Simulation summary

Q: What does r2SCAN give for B2 rhodium aluminide?
A: The bulk modulus is 216 GPa.

Task: estimate the PBE+D3(BJ) result for MoVS2Se2 (P-6m2) (+1.5% biaxial strain in the (0001) plane).
Answer: calculated band gap 0.00 eV

Task: estimate the LDA result for ReMoS3Se (P3m1).
Answer: formation energy -0.70 eV per atom

Task: estimate the LDA result for MnNi2Ge2 (Cmcm) (-2% biaxial strain in the (100) plane) (remark: doubtful).
Answer: volume 12.4 Å³ per atom

Q: What does rSCAN give for ordered InP0.75As0.25 (Cm) (+1.5% biaxial strain in the (001) plane)?
A: The volume is 26.8 Å³ per atom.

Task: estimate the HSE06@PBE result for SiC (P3m1).
Answer: calculated band gap 2.67 eV
Measurements on SiC (4H, P63mc) find a band gap of 3.26 eV (indirect).

Q: What does r2SCAN give for Ti2Pd3 (Cmcm)?
A: The calculated band gap is 0.00 eV.

Task: estimate the TPSS result for Si3C2Ge (P3m1) (remark: doubtful: it includes the strain energy of another functional's geometry).
Answer: formation energy 0.05 eV per atom

Task: estimate the PBEsol result for La3Si7 (Cmmm) (on the lattice of La3Ge7).
Answer: density of states within about 0.2 eV of the Fermi level 0.557 states/eV per atom

Task: estimate the LDA result for a sheet of Bi2Te3 (+0.75% biaxial strain in its plane) (remark: without LO-TO splitting).
Answer: highest zone-center phonon frequency 150 cm⁻¹

Task: estimate the rSCAN result for vanadium(III) nitride (P4/nmm).
Answer: density of states at the Fermi level 0.691 states/eV per atom, mean Fermi velocity 4.847 10⁵ m/s and energy relative to the rocksalt structure -18.13 meV/atom

Task: estimate the PBE result for cadmium germanium nitride (P3m1) (remark: without LO-TO splitting).
Answer: highest zone-center phonon frequency 785 cm⁻¹

Q: What does PET-OMat-S (machine-learned potential) give for TlNaCl2 (P4/mmm)?
A: The formation energy is -1.45 eV per atom.

Q: What does GW (G0W0 from PBE) give for ordered Si0.5Ge0.5 (Pmm2)?
A: The calculated smallest direct gap is 1.027 eV.

Task: estimate the PBE result for In3Sn2 (Fmmm).
Answer: density of states within about 0.2 eV of the Fermi level 0.507 states/eV per atom

Q: What does PBEsol give for Zr5CN4 (I4/m)?
A: The density of states within about 0.2 eV of the Fermi level is 0.293 states/eV per atom.

Task: estimate the Stillinger-Weber (force field) result for Zn2SSe (P-4m2) (+0.8% biaxial strain in the (110) plane).
Answer: lowest optical phonon at the zone centre (negative if imaginary) 138.4 cm⁻¹

Q: What does r2SCAN+rVV10 give for GeSSe (P3m1) (remark: doubtful)?
A: The hole mass (harmonic mean over directions) is 0.524 m_e.

Task: estimate the PBEsol result for ordered Ga0.2Al0.8As (R3m) (remark: doubtful).
Answer: mean electronic relative permittivity 10.24 and long-wavelength refractive index (mean over directions) 3.200

Task: estimate the rev-vdW-DF2 result for SnZnO2 (C2/m).
Answer: volume 15.4 Å³ per atom

Q: What does r2SCAN give for ordered Ga0.5Al0.5P (P3m1) (at 8 GPa)?
A: The lowest optical phonon at the zone centre (negative if imaginary) is 64.28 cm⁻¹.

Task: estimate the PBEsol result for NaGe5 (P-42_1m) (+1% uniaxial strain along [110]).
Answer: density of states within about 0.4 eV of the Fermi level 0.204 states/eV per atom and uniaxial stress, positive in tension 1.275 GPa

Task: estimate the PET-OMAD-S (machine-learned potential) result for LiVO2 (R-3m) (-2% uniaxial strain along [0001]).
Answer: volume 8.1 Å³ per atom

Q: What does PET-MAD-S 1.6 (machine-learned potential) give for magnesium metasilicate (C2/m) (+4.5% biaxial strain in the (001) plane)?
A: The energy relative to the unstrained cell is 34.16 meV/atom and the mean in-plane stress, positive in tension is 10.94 GPa.

Task: estimate the r2SCAN result for ordered Sn0.5Ge0.5 (R-3m) (+3% biaxial strain in the (0001) plane).
Answer: density of states within about 0.2 eV of the Fermi level 0.153 states/eV per atom, mean Fermi velocity 4.716 10⁵ m/s, energy relative to the unstrained cell 15.23 meV/atom and mean in-plane stress, positive in tension 2.776 GPa

Task: estimate the LDA result for Pb4As2S5Te2 (R-3m).
Answer: volume 24.9 Å³ per atom

Q: What does PBE give for hafnium(IV) silicate (F-43m)?
A: The calculated band gap is 4.81 eV.
In the lab, HfSiO4 (amorphous) shows a band gap of 6.0 eV.

Q: What does PBEsol give for β-Sn-type indium monoantimonide?
A: The density of states within about 0.2 eV of the Fermi level is 0.401 states/eV per atom and the mean Fermi velocity is 12.17 10⁵ m/s.

Task: estimate the PBE result for aluminium antimonide (F-43m).
Answer: shear modulus (Hill average) 28.77 GPa, Young's modulus (Hill average) 72.31 GPa, elastic constant C11 76.56 GPa, elastic constant C12 35.97 GPa and elastic constant C44 36.36 GPa
Experiment gives it a shear modulus of 33 GPa (polycrystal, 298 K), a Young's modulus of 79.4 GPa (zincblende, isotropic polycrystal average), a C11 of 89.4 GPa (ZnS type, single crystal, adiabatic), a C12 of 44.27 GPa (single crystal, 300 K) and a C44 of 41.6 GPa (300 K).

Q: What does PBE+D3(BJ) give for 2H-plumbous iodide (-1.2% biaxial strain in the (0001) plane)?
A: The lattice constant a is 4.504 Å, the lattice constant c is 7.056 Å, the density is 6.176 g/cm³, the mean distance to the nearest neighbour is 3.232 Å, the shortest distance from I to its first shell of neighbours is 3.232 Å and the longest distance from I to its first shell of neighbours is 3.232 Å.
When unstrained PbI2 (2H, P-3m1) is measured, the density is 6.16 g/cm³. When unstrained PbI2 (CdI2 type, P-3m1) is measured, a = 4.555, c = 6.977 Å (298 K).

Q: What does r2SCAN give for KAu5 (P6/mmm)?
A: The volume is 21.7 Å³ per atom.
As measured, it has a volume of 20.75 Å³/atom (diffraction).

Task: estimate the MACE-MPA-0 (machine-learned potential) result for Fe3Ga3N4Cl4 (Imm2) (remark: without LO-TO splitting).
Answer: highest zone-center phonon frequency 580 cm⁻¹